Calculated properties

r2SCAN gives Sb on the Ta site (Sb<sub>Ta</sub>) in TaPd in P4/nmm, No. 129 (1-in-16 replacement) a density of states within about 0.4 eV of the Fermi energy of 0.495 states/eV per atom.
OFR2 predicts that Fe<sub>2</sub>B in I4/mcm, No. 140 has a density of states within about 0.4 eV of the Fermi energy of 0.683 states/eV per atom, a spin polarization around the Fermi energy of -16.42 % and a max. atomic spin moment m<sub>s</sub> of 1.960 μ_B. As measured, it has an ordered moment of 1.9 μB (tetragonal CuAl2-type, for Fe).